InBi (Pmmn) by DFT-LDA -> atomic volume 28.2 Å³/atom; vs experiment: InBi (P4/nmm): volume = 29.88 Å³/atom (diffraction)
Ba2ZrTiO6 (P4/mmm, no. 123), uniaxial strain ∥ [100]: +2.4% by DFT-LDA -> c 4.060 Å, density ρ 6.262 g/cm^3, mean nearest-neighbour (NN) spacing 2.165 Å, minimum distance from Ti to its nearest neighbors 1.975 Å, first-shell Ti bond distance (max.) 2.030 Å, mean lateral strain ε_lat -0.567 %
InLiO (P4/mmm, no. 123), (001) biaxial strain, ε = -1.5% by DFT (r2SCAN) -> atomic volume 12.9 Å³/atom
HfGeO4 (P-4m2, no. 115) by SCAN -> electron effective mass 0.27 mₑ
TiNbCSi (R3m, no. 160) by SevenNet-l3i5 (machine-learned potential) (remark: without LO-TO splitting) -> highest Γ-point phonon frequency 538 1/cm
Sr3ZrTi2O9 (P-3m1, no. 164), shear strain of +1.5% between the [11-20] and [0001] directions by DFT (PBEsol) -> E_strain 1.028 meV atom⁻¹, shearing stress 1.749 GPa
BaSrHf2O6 (Imm2, no. 44), shear strain of +2.25% between the [100] and [010] directions by DFT (PBEsol) -> E_strain 1.930 meV atom⁻¹, shearing stress 1.940 GPa
La2O2Se (P-3m1, no. 164) by DFT (PBEsol) -> atomic volume 20.2 Å³/atom; vs experiment: volume = 20.44 Å³/atom (diffraction)
Zr2NCl (P-6m2) by RPBE -> mean density of states in a window of roughly ±0.2 eV centred on EF 0.369 states/eV per atom, Fermi-surface average of vF 3.946 10⁵ m/s
TiVN2 (Pmm2, no. 25), (010) biaxial strain, ε = +1% by PET-MAD-S 1.6 (machine-learned potential) -> E_strain 3.677 meV atom⁻¹, mean in-plane stress σ∥ (positive = tensile) 6.623 GPa
MnTe (P63/mmc, no. 194) by LDA (VWN) -> max. atomic spin moment ms 3.500 Bohr magnetons; vs experiment: ordered moment = 4.62 μB (for Mn, at 2 K, by neutron diffraction, on a single crystal)
Cd4GeSiO8 (P3m1, no. 156) by PBE0@PBE -> theoretical band gap 3.43 eV
FeNiB2 (Pmn21), +2.4% biaxial strain in the (001) plane by DFT (PBE) -> strain perpendicular to the (001) plane -1.819 %
beta-Ge3N4 (P63/m, no. 176), under biaxial strain of -1.5% in the (0001) plane, other dimensions fixed by hybrid DFT (HSE06) -> theoretical minimum direct band gap 3.618 eV
K2BiSbO6 (R3, no. 146), (10-10) biaxial strain, ε = -4.5% by PBE0@PBE -> theoretical minimum direct band gap 3.722 eV
CuBiO2 (Immm), -2.25% biaxial strain in the (010) plane, other dimensions held by LAK -> electron effective mass 0.40 mₑ
zinc-blende GaAs, uniaxial strain ∥ [111]: -1.5% by GFN1-xTB (tight binding) -> E_strain 1.366 meV atom⁻¹, applied uniaxial stress (σ > 0 for tension) -1.263 GPa
Sc2InGaS6 (P-3m1, no. 164) by DFT (PBE) (remark: without LO-TO splitting) -> highest Γ-point phonon frequency 413 1/cm
TiV2Co20Si6 (Fm-3m, no. 225) by DFT (PBE) -> ΔHf -0.24 eV atom⁻¹
CuAuO2 (R-3m) by SevenNet-l3i5 (machine-learned potential) -> ΔHf -0.05 eV atom⁻¹
Ge3N2O3 (Cmc21, no. 36) by WC -> atomic volume 11.2 Å³/atom
NaCuH2S2 (C2) by DFT (PBE) -> directional harmonic mean hole mass ⟨1/mh*⟩⁻¹ 2.103 mₑ
MgZnTi2O6 (R3, no. 146), under biaxial strain of +1% in the (0001) plane, other dimensions fixed by DFT (PBE) -> mean nearest-neighbour (NN) spacing 1.927 Å, minimum distance from Zn to its nearest neighbors 2.059 Å, first-shell Zn bond distance (max.) 2.289 Å
TlBr, two-dimensional crystal, ε_biax = +3.2% in plane by DFT (PBE) (remark: without LO-TO splitting) -> highest Γ-point phonon frequency 114 1/cm
K4CuAlF8 (C2/m) by DFT (PBEsol) -> unit-cell parameter a 14.01 Å, unit-cell edge length b 3.825 Å, c 8.564 Å, density ρ 3.040 g/cm^3, mean nearest-neighbour (NN) spacing 2.121 Å, lattice angle β of the conventional cell 108.2 degrees
PtSe2, sheet by GFN1-xTB (tight binding) -> theoretical band gap 1.01 eV
GeSc2Se2Te2, two-dimensional crystal by DFT (PBEsol) (remark: without LO-TO splitting) -> highest Γ-point phonon frequency 272 1/cm
CoNiGe2 (Pmc21, no. 26), (100) biaxial strain, ε = +2% by DFT (PBEsol) -> atomic volume 13.1 Å³/atom
As4P3Br3, two-dimensional crystal, uniaxially strained by +2.4% along a shortest lattice vector, transverse dimensions unchanged by DFT (PBEsol) (remark: doubtful) -> EA 4.74 eV
HfZrTi2Si8 (C222, no. 21) by DFT (PBEsol) -> unit-cell parameter a 4.912 Å, unit-cell edge length b 8.721 Å, c 8.404 Å, density ρ 5.443 g/cm^3, mean nearest-neighbour (NN) spacing 2.585 Å, minimum distance from Ti to its nearest neighbors 2.609 Å
CuInSSe (Cc, no. 9) by DFT (PBEsol) -> atomic volume 22.4 Å³/atom
WS2, two-dimensional crystal, εyy = +2%, other strain components zero, y in-plane and ⊥ shortest lattice vector by HSE06@PBE -> EA 3.59 eV